Calculated properties

PBE run on monoclinic Co2PtPdSi4 (cobalt platinum palladium silicide) (Pm, no. 6), Au-on-Co substitution (AuCo) (next to 2 Co, 2 Pt and 6 Si), 1 in every 8 substituted (remark: doubtful: it includes the strain energy of another functional's geometry) finished: substitution energy = 1.73 eV
PBE run on wolframite-type ScTaO4 (P2/c) finished: lattice constant a = 4.840 Å, lattice constant b = 5.757 Å, lattice constant c = 5.157 Å, density = 6.703 g/cm³, mean distance to the nearest neighbour = 1.969 Å, β of the conventional cell = 91.38 °
r2SCAN run on Mn3Sn, (0001) film, about 8 Å thick, with Ni for the outermost Mn finished: work function = 4.66 eV
PBEsol run on monoclinic AlInGa4P4As2(0 1 0) surface (Cm, no. 8), 17.8 Å slab finished: electron affinity = 4.45 eV
PBE run on ZnSiS3 (Cc), (010) surface, 11.1 Å film (remark: doubtful: it includes the strain energy of another functional's geometry) finished: surface energy = 0.41 J/m2
PBEsol+D3(BJ)-ATM run on cubic Zn3HgTe4 (zinc mercury telluride) (P-43m, no. 215) finished: shear modulus (Hill average) = 20.80 GPa, Young's modulus (Hill average) = 55.18 GPa, energy of mixing from HgTe and ZnTe in the F-43m structure = 9.447 meV/atom, Poisson's ratio (Hill average) = 0.327, longitudinal speed of sound in a polycrystal = 3.495 km/s, transverse speed of sound in a polycrystal = 1.774 km/s
PBEsol run on La2Co3 (Cmce), Fe substituting for Co (site 1 of 2), 16.7% Fe finished: lattice constant a = 4.665 Å, lattice constant b = 10.09 Å, lattice constant c = 7.758 Å, mean distance from the doped site to its 4 nearest neighbours = 2.349 Å, change in volume per atom = 0.860 %
PET-OMat-S+D3(BJ) (machine-learned potential) run on YTaBr5Cl3 (P1) finished: shear modulus (Hill average) = 4.73 GPa, Young's modulus (Hill average) = 12.39 GPa, highest zone-centre vibration of the computed cell = 393.2 cm⁻¹, energy of mixing from YTaCl8 and YTaBr8 in the P2 structure = 3.845 meV/atom, Poisson's ratio (Hill average) = 0.311
SevenNet-0 (machine-learned potential) run on trigonal Zn2SeTe(11-20) surface (P3m1, no. 156), 6.3 Å slab finished: surface energy = 0.20 J/m2
PBE run on rhombohedral CdZnSnGeO6 (R3, no. 146) finished: lattice constant a = 5.317 Å, lattice constant c = 15.54 Å
HSE06@PBE run on trigermanium tetranitride, slab model of the (0001) surface, approx. thickness 8 Å, P instead of the outermost N finished: ionization potential = 6.59 eV
MACE-MPA-0 (machine-learned potential) run on KCl (Pm-3m), Ba substituting for K, 1 in 16 finished: substitution energy = -0.80 eV
HSE06@PBE run on Ruddlesden-Popper Ba2ZrO4(0 0 1) surface (I4/mmm, no. 139), 6.7 Å slab finished: ionization potential = 4.94 eV
PBE run on rhombohedral Hg2PBr(11-20) surface (R3m, no. 160), 6.5 Å slab finished: surface energy = 0.04 J/m2
MACE-MPA-0 (machine-learned potential) run on monoclinic CuMgS2 (copper magnesium sulfide) (C2/m, no. 12) finished: formation energy = -0.69 eV/atom
LDA run on Mg2SnGeO6 (R3), neutral Ge vacancy, 40-atom cell finished: net spin moment of the cell = 4 μB, largest spin moment on one atom = 0.531 μB
PBE run on orthorhombic Ti2PtPdSi2 (titanium platinum palladium silicide) (Pmn2_1, no. 31), (1 0 0) slab, 3.8 Å slab finished: mean distance to the nearest neighbour = 2.506 Å, distance between the film's outermost nuclei = 2.745 Å, shortest distance between two atoms = 2.445 Å
PBE+D3(BJ) run on monoclinic TaNbS4 (tantalum niobium sulfide) (Cm, no. 8), 2D form, number of layers: 1 finished: formation energy = -1.06 eV/atom
HSE06@PBE run on trigonal tungsten sulfide selenide (P-3m1, no. 164), neutral S vacancy (VS) (site 2 of 2), 36-atom supercell finished: calculated widest gap near the Fermi level = 0.800 eV, calculated gap between filled and empty levels = 0.800 eV [measured: WSeS (P3m1): optical gap 1.89 eV (film, 1 layer, 4 K, reflectance contrast and photoluminescence)]
r2SCAN run on trigonal Hf2TiC3 (hafnium titanium carbide) (P-3m1, no. 164), (10-10) slab, 5.6 Å slab finished: density of states within about 0.2 eV of the Fermi level = 0.456 states/eV per atom
PBEsol run on cubic columbium (Im-3m, no. 229), Pb on a lattice site (PbNb), 1 in every 32 substituted (remark: doubtful) finished: substitution energy = 0.20 eV
PBE run on trigonal Co2NiSi6 (cobalt nickel silicide) (P-3m1, no. 164), (11-20) slab, 7.6 Å slab finished: density of states within about 0.2 eV of the Fermi level = 0.554 states/eV per atom
LDA run on MgSiAsP (I212121) finished: electron effective mass = 0.32 m_e
PBEsol run on hcp Ru (P63/mmc), (10-10) surface, 7.0 Å film finished: mean distance to the nearest neighbour = 2.596 Å, distance between the film's outermost nuclei = 5.181 Å, shortest distance between two atoms = 2.594 Å